CuBSe₂ (P3m1, No. 156) by PET-OMAD-S (machine-learned potential) (remark: without LO-TO splitting) => highest optical phonon frequency at Γ 668 cm⁻¹
CsAlSeTe (Fmmm), -1.5% uniaxial strain along [010] by DFT (PBE) => calculated minimum direct band gap 2.203 eV
PtSe₂ (platinum(IV) selenide), isolated sheet, keeping the PtS₂ lattice by DFT (PBEsol) => ⟨d_NN⟩ 2.474 angstrom, thickness excluding van der Waals radii 2.798 angstrom, Se-site bond length averaged over the 3 nearest neighbours 2.474 angstrom
Bi₂O₃ (bismuth sesquioxide) (P3̄m1, No. 164) by revTPSS => atomic volume 15.4 Å³/atom; vs experiment: Bi2O3 (P-421c): volume 16.88 Å³/atom (diffraction)
TiCd₂ (P6₃/mmc, No. 194) by SevenNet-0 (machine-learned potential) => wavenumber of the lowest-lying optical phonon at the Brillouin zone centre (negative if imaginary) 13.86 cm⁻¹
antiperovskite Ni₃ZnC by DFT (PBE) => unit-cell parameter a 3.771 angstrom, crystal density 7.851 g/cc, ⟨d_NN⟩ 2.042 angstrom
AlGa (P4/mmm), at 2 GPa by rVV10 (remark: without LO-TO splitting) => highest optical phonon frequency at Γ 242 cm⁻¹
LaLuF6 (P2/m) by DFT (r2SCAN) (remark: without LO-TO splitting) => highest optical phonon frequency at Γ 456 cm⁻¹
ordered WSe₀.₅Te₁.₅ (P3̄m1, No. 164), P3̄m1 configuration, 20% heteroatomic pairs by r2SCAN+rVV10 => atomic volume 24.3 Å³/atom
TaNbN2 (C2), -0.5% biaxial strain in the (010) plane by DFT (PBE) => atomic volume 11.5 Å³/atom
InGa4AsSb4 (R3m) by DFT (PBE) => formation energy -0.15 eV atom⁻¹
TaMo₃N₄ (P2/m, No. 10), [001] axis strained by +2.25%, remaining dimensions unchanged by PET-OMAD-S (machine-learned potential) => E(ε) − E(0) 10.45 meV/atom, uniaxial normal stress (compression negative) 14.89 GPa
Au2CuSn3 (P63/mmc) by DFT (r2SCAN) => unit-cell parameter a 4.290 angstrom, c-axis length 16.16 angstrom, crystal density 10.49 g/cc, ⟨d_NN⟩ 2.699 angstrom, smallest first-neighbour distance of copper 2.609 angstrom, longest Cu bond length in the first coordination shell 2.751 angstrom
alabandite (manganous sulfide) by SevenNet-l3i5 (machine-learned potential) (remark: not the ground state) => atomic volume 16.8 Å³/atom; vs experiment: volume 17.82 Å³/atom (diffraction)
CuAu-ordered Ga₀.₅Al₀.₅As (P4̄m2, No. 115), +2% equibiaxial strain in (001) by PET-OMat-S (machine-learned potential) => E(ε) − E(0) 5.959 meV/atom, avg. in-plane stress (+ = tension) 1.977 GPa
NbTaCo4 (F-43m) by SevenNet-0 (machine-learned potential) => bulk modulus B 208 GPa
alpha-sodium iridate, uniaxial strain ε = +1.5% along [100] by SevenNet-l3i5 (machine-learned potential) => E(ε) − E(0) 1.057 meV/atom, uniaxial normal stress (compression negative) 1.942 GPa
NaSrP (P6̄2m, No. 189), +1% equibiaxial strain in (0001) by RPBE => E(ε) − E(0) 1.037 meV/atom, avg. in-plane stress (+ = tension) 0.738 GPa
GeSi₅ (P3m1, No. 156), pressurized to 3 GPa by hybrid DFT (HSE06) => calculated minimum direct band gap 2.248 eV
ZrTa₈AlC₆ (P6̄m2, No. 187) by DFT (LDA) => average DOS within approximately ±0.4 eV of the Fermi level 0.381 states/eV per atom
Y₂TaNbO₈ (C2, No. 5) by DFT (PBE) => atomic volume 12.5 Å³/atom
Ga8Se5S3 (Cm) by r2SCAN+rVV10 => calculated band gap 1.64 eV
BiTe (R-3m), +1.5% biaxial strain in the (0001) plane by GFN1-xTB (tight binding) (remark: doubtful: it relaxed to a cell whose proportions differ from the given one's by over 8%) => atomic volume 28.4 Å³/atom; vs experiment: unstrained BiTe (P-3m1): volume 33.94 Å³/atom (diffraction)
B2 W₀.₅Mo₀.₅ by DFT (PBE) => bulk modulus B 282 GPa
ordered Sn₀.₂₅Si₀.₇₅O₂ (C2/m, No. 12) by SevenNet-l3i5+D3(BJ) (machine-learned potential) => atomic volume 8.9 Å³/atom
YSc₄AlN₆ (Pm, No. 6), under +3.6% shear between [001] and [010] by DFT (PBEsol) => ⟨d_NN⟩ 2.163 angstrom, smallest first-neighbour distance of aluminum 2.096 angstrom, longest Al bond length in the first coordination shell 2.215 angstrom
ordered MnS₀.₅Se₀.₅ (C222, No. 21), under +3.38% shear between [001] and [100] by DFT (PBE) => E(ε) − E(0) 1.522 meV/atom, shear stress 0.665 GPa
MgZn₂S₂Se (P3m1, No. 156) by SevenNet-0 (machine-learned potential) => formation energy -0.97 eV atom⁻¹
ZnCdBi4O12 (Pm), +1.6% biaxial strain in the (100) plane, other dimensions held by DFT (PBE) => ⟨d_NN⟩ 2.142 angstrom, smallest first-neighbour distance of zinc 2.078 angstrom, longest Zn bond length in the first coordination shell 2.281 angstrom
PtBi2 (P31m), -4.5% biaxial strain in the (0001) plane, other dimensions held by DFT (PBEsol) => average DOS within approximately ±0.2 eV of the Fermi level 0.345 states/eV per atom, E(ε) − E(0) 63.47 meV/atom, avg. in-plane stress (+ = tension) -9.916 GPa
Sc₃InGa₂N₆ (P3m1, No. 156), (0001)-plane biaxial strain: -3.6%, cell clamped out of plane by DFT (r2SCAN) (remark: doubtful: two programs disagree under PBEsol) => E(ε) − E(0) 53.00 meV/atom
cassiterite (tin(IV) oxide) by PET-MAD-S 1.6 (machine-learned potential) => second-order elastic constant C44 98.69 GPa, ν_VRH 0.290, polycrystalline longitudinal elastic wave velocity v_l 6.943 km/s, polycrystalline shear wave velocity 3.777 km/s, elastic-constant Debye temperature T_D 546.7 K; vs experiment: C44 103 GPa (single crystal, ultrasonic pulse superposition), Poisson's ratio 0.29 (298 K), longitudinal speed of sound 7.046 km/s (single crystal, Voigt-Reuss-Hill average of ultrasonic elastic constants), transverse speed of sound 3.4 km/s (cassiterite, mean value for mineral), Debye temperature 570 K